DFT results

Experimentally, unstrained In3Ru (P42/mnm) has a = 6.995, c = 7.236 Å (powder X-ray diffraction).
Q: What does r2SCAN give for In3Ru (space group #136) (+3.6% (001) biaxial strain)?
A: The lattice parameter a is 7.283 Å, the unit-cell parameter c is 7.009 Å, the mass per unit volume is 7.960 g/cm3, the average nearest-neighbor distance is 2.709 Å, the d_min(Ru–first shell) is 2.696 Å and the longest Ru–X distance (X = first-shell neighbor) is 3.225 Å.

Task: estimate the PBEsol result for CoFe3Li4O8 (space group #166) (under uniaxial strain of -1% in the [0001] direction).
Answer: lattice parameter a 5.778 Å, unit-cell parameter c 14.26 Å, mass per unit volume 4.620 g/cm3, average nearest-neighbor distance 1.994 Å, d_min(Co–first shell) 1.934 Å and longest Co–X distance (X = first-shell neighbor) 1.934 Å

Q: What does PBE+D3(BJ) give for germanium carbide (space group #166)?
A: The lattice parameter a is 3.227 Å, the mass per unit volume is 4.537 g/cm3, the average nearest-neighbor distance is 1.863 Å, the d_min(Ge–first shell) is 1.863 Å and the longest Ge–X distance (X = first-shell neighbor) is 1.863 Å.

Task: estimate the PBEsol result for CGeSn2 (space group #24) (+1.2% (001) biaxial strain).
Answer: lattice parameter a 5.623 Å, lattice parameter b 5.778 Å, unit-cell parameter c 10.41 Å, mass per unit volume 6.327 g/cm3, average nearest-neighbor distance 2.255 Å and d_min(Sn–first shell) 2.234 Å

Q: What does PBE give for NbGaBi (space group Cc)?
A: The lattice parameter a is 5.648 Å, the lattice parameter b is 9.867 Å, the unit-cell parameter c is 9.854 Å, the mass per unit volume is 9.314 g/cm3, the average nearest-neighbor distance is 2.817 Å and the interaxial angle β in the conventional cell is 105.2 °.

Q: What does PBE give for ordered Sn0.25Si0.75 (space group #51) (under uniaxial strain of +1.5% in the [010] direction)?
A: The lattice parameter a is 3.977 Å, the lattice parameter b is 4.144 Å, the unit-cell parameter c is 11.59 Å, the mass per unit volume is 3.527 g/cm3, the average nearest-neighbor distance is 2.441 Å and the d_min(Si–first shell) is 2.392 Å.

Q: What does rev-vdW-DF2 give for B5In3N8 (space group #25) (under 1 GPa pressure)?
A: The lattice parameter a is 2.700 Å, the lattice parameter b is 5.949 Å, the unit-cell parameter c is 11.01 Å, the mass per unit volume is 4.792 g/cm3, the average nearest-neighbor distance is 1.598 Å and the ⟨d_NN⟩ (In site, 3-fold coordination) is 2.125 Å.

In the lab, SiC (2H wurtzite, P63mc) at ambient pressure shows a density of 3.2 g/cm³ (single crystal, X-ray density, X-ray diffraction). In the lab, SiC (2H, P63mc) at ambient pressure shows a = 3.081, c = 5.037 Å (300 K).
Task: estimate the PBE result for 2H-carborundum (space group #186) (under 5 GPa pressure).
Answer: lattice parameter a 3.069 Å, unit-cell parameter c 5.036 Å, mass per unit volume 3.242 g/cm3, average nearest-neighbor distance 1.879 Å, d_min(Si–first shell) 1.879 Å and longest Si–X distance (X = first-shell neighbor) 1.892 Å

Task: estimate the PBE+U result for F6FeRbZn (space group #74).
Answer: lattice parameter a 7.320 Å, lattice parameter b 7.522 Å and unit-cell parameter c 10.60 Å

Q: What does PBEsol give for Cu4Ge2Zr3 (space group #189) (under uniaxial strain of +1% in the [1-100] direction)?
A: The lattice parameter a is 6.412 Å, the unit-cell parameter c is 3.959 Å, the mass per unit volume is 7.975 g/cm3, the average nearest-neighbor distance is 2.524 Å, the d_min(Ge–first shell) is 2.477 Å and the longest Ge–X distance (X = first-shell neighbor) is 2.773 Å.

Task: estimate the PBE+U result for BaCo2Mn2O8 (space group #12).
Answer: lattice parameter a 13.24 Å, lattice parameter b 2.987 Å, unit-cell parameter c 9.383 Å and interaxial angle β in the conventional cell 132.3 °

Task: estimate the LDA result for Al8Cu3Rh (space group #5) (-1.2% (001) biaxial strain).
Answer: lattice parameter a 7.507 Å, lattice parameter b 5.901 Å, unit-cell parameter c 7.908 Å, mass per unit volume 4.943 g/cm3, average nearest-neighbor distance 2.459 Å and d_min(Al–first shell) 2.495 Å

Experimentally, unstrained Zn2SiO4 (I-42d) has a = 7.007, c = 6.464 Å (diffraction structure refinement). Experimentally, unstrained Zn2SiO4 (willemite, R-3) has a density of 4 g/cm³.
Q: What does PBE give for zinc orthosilicate phase II (-3% (001) biaxial strain)?
A: The lattice parameter a is 6.909 Å, the unit-cell parameter c is 6.779 Å, the mass per unit volume is 4.575 g/cm3, the average nearest-neighbor distance is 1.745 Å, the d_min(O–first shell) is 1.652 Å and the longest O–X distance (X = first-shell neighbor) is 1.652 Å.

Task: estimate the PBE result for Ca3Co6NiB2 (space group R-3m).
Answer: lattice parameter a 5.108 Å and unit-cell parameter c 21.40 Å

Q: What does r2SCAN give for ordered W0.5Mo0.5O3 (space group #35) (under uniaxial strain of +3% in the [001] direction)?
A: The lattice parameter a is 10.63 Å, the lattice parameter b is 10.65 Å, the unit-cell parameter c is 4.030 Å, the mass per unit volume is 5.472 g/cm3, the average nearest-neighbor distance is 1.773 Å and the d_min(Mo–first shell) is 1.714 Å.

Q: What does PBEsol give for N2NbZr (space group #123)?
A: The lattice parameter a is 3.152 Å, the unit-cell parameter c is 4.455 Å, the mass per unit volume is 7.961 g/cm3, the average nearest-neighbor distance is 2.227 Å, the d_min(Nb–first shell) is 2.227 Å and the longest Nb–X distance (X = first-shell neighbor) is 2.229 Å.

Task: estimate the PBE+D3(BJ) result for GeMoN2F4 (space group Amm2).
Answer: lattice parameter a 5.841 Å, lattice parameter b 8.179 Å, unit-cell parameter c 5.020 Å, mass per unit volume 3.775 g/cm3 and average nearest-neighbor distance 1.771 Å

Q: What does PBE give for Sr2SbVO6 (space group Pm) (-2% uniaxial strain along [100])?
A: The lattice parameter a is 3.805 Å, the lattice parameter b is 6.199 Å, the unit-cell parameter c is 7.134 Å, the mass per unit volume is 4.541 g/cm3, the average nearest-neighbor distance is 1.996 Å and the d_min(Sr–first shell) is 2.523 Å.

Task: estimate the PBE+D3(BJ) result for WMoS4 (space group P-6m2) (-1% uniaxial strain along [11-20]).
Answer: lattice parameter a 3.148 Å, unit-cell parameter c 12.12 Å, mass per unit volume 6.556 g/cm3, average nearest-neighbor distance 2.398 Å, d_min(W–first shell) 2.402 Å and longest W–X distance (X = first-shell neighbor) 2.410 Å

Q: What does PBE give for CuRh (space group #221) (under 12 GPa pressure)?
A: The lattice parameter a is 2.919 Å, the mass per unit volume is 11.12 g/cm3 and the average nearest-neighbor distance is 2.528 Å.

Task: estimate the PBE result for MnFePd3Ni3 (space group P4mm).
Answer: lattice parameter a 3.777 Å, unit-cell parameter c 7.358 Å, mass per unit volume 9.587 g/cm3 and average nearest-neighbor distance 2.575 Å

Task: estimate the PBE result for ordered In0.5Al0.5P0.5Sb0.375As0.125 (space group #160) (+1% (0001) biaxial strain).
Answer: lattice parameter a 8.621 Å, unit-cell parameter c 20.69 Å, mass per unit volume 4.232 g/cm3, average nearest-neighbor distance 2.501 Å, d_min(Sb–first shell) 2.652 Å and longest Sb–X distance (X = first-shell neighbor) 2.830 Å

Task: estimate the PBEsol result for HfN3Zr2 (space group #63) (-2% (001) biaxial strain).
Answer: lattice parameter a 4.443 Å, lattice parameter b 13.33 Å, unit-cell parameter c 4.573 Å, mass per unit volume 9.884 g/cm3, average nearest-neighbor distance 2.205 Å and d_min(N–first shell) 2.184 Å

Q: What does PBE+U give for Al3Cd6Eu2 (space group #167)?
A: The lattice parameter a is 8.993 Å and the unit-cell parameter c is 22.68 Å.

Task: estimate the PBEsol result for GePt6Si2 (space group #157) (under 8 GPa pressure).
Answer: lattice parameter a 6.557 Å, unit-cell parameter c 3.438 Å, mass per unit volume 16.85 g/cm3, average nearest-neighbor distance 2.423 Å, d_min(Pt–first shell) 2.350 Å and longest Pt–X distance (X = first-shell neighbor) 2.844 Å

Task: estimate the PBEsol result for lanthanum zinc titanate (space group #148) (-1% (0001) biaxial strain).
Answer: lattice parameter a 5.550 Å, unit-cell parameter c 13.45 Å, mass per unit volume 6.762 g/cm3, average nearest-neighbor distance 2.036 Å, d_min(Zn–first shell) 2.059 Å and longest Zn–X distance (X = first-shell neighbor) 2.059 Å

Q: What does PBE give for ordered HgSe0.5Te0.5 (space group #160) (under uniaxial strain of +1% in the [0001] direction)?
A: The lattice parameter a is 4.558 Å, the unit-cell parameter c is 22.57 Å, the mass per unit volume is 7.454 g/cm3, the average nearest-neighbor distance is 2.759 Å, the d_min(Se–first shell) is 2.712 Å and the longest Se–X distance (X = first-shell neighbor) is 2.769 Å.

Task: estimate the PBE result for AsCoPd2 (space group #62).
Answer: lattice parameter a 5.551 Å, lattice parameter b 7.648 Å and unit-cell parameter c 5.485 Å

Q: What does PBEsol give for Br4TlY (space group #65)?
A: The lattice parameter a is 10.21 Å, the lattice parameter b is 10.46 Å, the unit-cell parameter c is 4.224 Å, the mass per unit volume is 4.513 g/cm3, the average nearest-neighbor distance is 2.832 Å and the d_min(Br–first shell) is 2.719 Å.

Task: estimate the PBEsol result for ordered ZnS0.875Te0.125 (space group #156) (under uniaxial strain of +1.2% in the [11-20] direction).
Answer: lattice parameter a 3.849 Å, unit-cell parameter c 25.16 Å, mass per unit volume 4.466 g/cm3, average nearest-neighbor distance 2.336 Å, d_min(Zn–first shell) 2.293 Å and longest Zn–X distance (X = first-shell neighbor) 2.613 Å

Experimentally, LuTaO4 (phase not stated) at ambient pressure has a density of 9.75 g/cm³.
Q: What does PBE give for lutetium orthotantalate (space group #115) (under 6 GPa pressure)?
A: The lattice parameter a is 3.536 Å, the unit-cell parameter c is 5.240 Å, the mass per unit volume is 10.64 g/cm3, the average nearest-neighbor distance is 2.073 Å, the d_min(Lu–first shell) is 2.129 Å and the longest Lu–X distance (X = first-shell neighbor) is 2.129 Å.

Task: estimate the PBEsol result for ordered Si1.5Ge0.5C (space group #44).
Answer: lattice parameter a 3.124 Å, lattice parameter b 10.25 Å, unit-cell parameter c 4.842 Å, mass per unit volume 3.876 g/cm3, average nearest-neighbor distance 1.983 Å and d_min(Ge–first shell) 2.349 Å